Calculated properties

At the DFT (PBEsol) level, BeZnTeS (Cm) shows a shear modulus (Hill average) of 35.53 GPa, a Young's modulus (Hill average) of 90.60 GPa, a highest zone-centre vibration of the computed cell of 515.8 cm⁻¹, an energy of mixing from BeZnTe2 and BeZnS2 in the R3m structure of 60.39 meV/atom, a Poisson's ratio (Hill average) of 0.275 and a longitudinal speed of sound in a polycrystal of 4.921 km/s. At the r2SCAN meta-GGA level, Ba3Ca (P4/mmm) shows a lattice constant a of 5.021 Å, a lattice constant c of 9.456 Å, a density of 3.149 g/cm³, a mean distance to the nearest neighbour of 4.224 Å and a shortest distance between two atoms of 4.182 Å. At the MGGAC level, the (10-10) surface of LiSbF6 (R-3) (4.5 Å film) shows an electron affinity of 6.63 eV. According to DFT (PBEsol), the point defect Mn_Mo (site 2 of 3) in TiMo3Ga2C2 (P3m1) (substituted fraction x = 1/12) has a substitution energy of 0.13 eV. At the DFT (PBEsol) level, Zn5CdS2SeTe3 (Cm) shows a hole mass (harmonic mean over directions) of 0.206 m_e and an energy of mixing from Cd6S2SeTe3 and Zn6S2SeTe3 in the Cm structure of -5.409 meV/atom. According to r2SCAN meta-GGA, the TaW3Mo8(001) surface (Immm) (4.7-Å-thick slab) has a computed band gap of 0.00 eV. According to r2SCAN meta-GGA, a (010) surface slab of TiPt2 (~8 Å thick, outermost Pt replaced by Ag) has a net moment of 0.27 μB per atom. According to DFT (PBEsol), the SrPt2InSb(010) surface (P2_1/m) (4.5-Å-thick slab) has a surface energy of 0.78 J/m². According to r2SCAN+rVV10, TiSnPt2S8 (P2/m) has a lattice constant a of 6.198 Å, a lattice constant b of 3.542 Å and a lattice constant c of 10.93 Å. According to HISS, a (001) film of Y5InTe4 (about 9 Å thick (on the ordered crystal's own axes)) has a computed band gap of 0.00 eV. At the r2SCAN+rVV10 level, the neutral point defect Ta_Hf (site 1 of 2) in Hf3TaSe8 (P-3m1) (36-site supercell, all Δμ = 0 relative to the elemental phases) (remark: doubtful: it includes the strain energy of another functional's geometry) shows a defect formation energy of 2.23 eV. At the LAK level, the neutral point defect V_H in a sheet of LiH2N (48-atom simulation cell) shows an electron affinity of 2.96 eV. According to MS1, Pt10ZnHgAl4 (Immm) (remark: doubtful: it includes the strain energy of another functional's geometry) has an energy of formation of -0.76 eV per atom. At the r2SCAN meta-GGA level, a (110) surface slab of LaAu2 (~8 Å thick, outermost Au replaced by Cu) shows a density of states within about 0.2 eV of the Fermi level of 0.773 states/eV per atom. At the DFT-LDA level, the point defect In_Zn in Ni6Zn2N (P4/mmm) (substituted fraction x = 1/8) shows a density of states within about 0.4 eV of the Fermi level of 0.757 states/eV per atom. According to DFT-LDA, a (100) surface slab of BeZn2Te3 (thickness ≈ 8 Å, indexed as {110} in the underlying cubic cell, Se substituted for the outermost Te) has an electron affinity of 4.04 eV. In the lab, TeO3 (R-3c) shows a band gap of 3.25 eV (VF3-type rhombohedral (phase I, beta-TeO3), powder). At the r2SCAN+D3(BJ) level, beta-tellurium trioxide shows a computed widest gap near the Fermi level of 1.902 eV and a computed gap between filled and empty levels of 1.902 eV. At the DFT (PBEsol) level, V substituting for Ta (site 1 of 2) in 4Hb-TaS2 (P63/mmc) (1 in 12) shows a density of states within about 0.4 eV of the Fermi level of 0.535 states/eV per atom, a spin polarisation near the Fermi level of 5.36 % and a largest spin moment on one atom of 1.273 μB. According to DFT-LDA, the Zr5C4N(010) surface (Immm) (9.3-Å-thick slab) (remark: doubtful: it includes the strain energy of another functional's geometry) has a surface energy of 1.93 J/m². At the r2SCAN+SOC level, the neutral point defect N_i in SrCa2ZnN (P4/mmm) (30-site supercell, all Δμ = 0 relative to the elemental phases) shows a defect formation energy of -1.45 eV. According to r2SCAN+SOC, the neutral point defect Se_C in Hf2CSe MAX phase (32-atom simulation cell) has a density of states within about 0.4 eV of the Fermi level of 0.275 states/eV per atom. According to r2SCAN meta-GGA, the point defect Zn_Ga in Ni3Ga2Al (P-3m1) (substituted fraction x = 1/12) has a density of states within about 0.4 eV of the Fermi level of 0.456 states/eV per atom. According to HSE06 hybrid DFT, MgCd3Ta2Pd18 (I4mm) (remark: doubtful: it includes the strain energy of another functional's geometry) has an energy of mixing from Mg2TaPd9 and Cd2TaPd9 in the P4/mmm structure of 0.097 meV/atom. At the HSE06 hybrid DFT level, a two-dimensional (2D) nanosheet of Ge8Se3STe4 shows a computed band gap of 0.92 eV. According to DFT (PBEsol), the point defect O_F in K3H2F (Immm) (substituted fraction x = 1/5) has a substitution energy of 4.15 eV. According to r2SCAN meta-GGA, Y5Pd4Ga (P4/mmm) has a lattice constant a of 3.515 Å, a lattice constant c of 17.57 Å, a density of 7.193 g/cm³, a mean distance to the nearest neighbour of 3.033 Å and a shortest distance between two atoms of 3.018 Å. According to DFT-LDA, Al substituting for Zn in CdZnTe2 (R3m) (1 in 7) has a computed widest gap near the Fermi level of 0.539 eV and a computed gap between filled and empty levels of 0.000 eV. According to r2SCAN meta-GGA, Rh2PdSn (I4/mmm) has a density of states within about 0.2 eV of the Fermi level of 1.253 states/eV per atom and a mean Fermi velocity of 2.732 10⁵ m/s. At the r2SCAN meta-GGA level, Sr2AgCu3P4 (P-4m2) shows a lattice constant a of 4.223 Å and a lattice constant c of 9.885 Å. According to evGW0@r2SCAN, the neutral point defect H_i in Na4FeO3 (Cc) (48-atom simulation cell) (remark: doubtful) has a computed widest gap near the Fermi level of 1.267 eV. At the GAM level, the AgIn2AsSe2(100) surface (I-4m2) (6.4-Å-thick slab) shows a work function of 4.70 eV. In experiments on LiI (Fm-3m), the volume is 27.00 Å³/atom (diffraction). According to MACE-MPA-0+D3(BJ) (machine-learned potential), hexagonal lithium iodide has a volume of 30.9 Å³ per atom.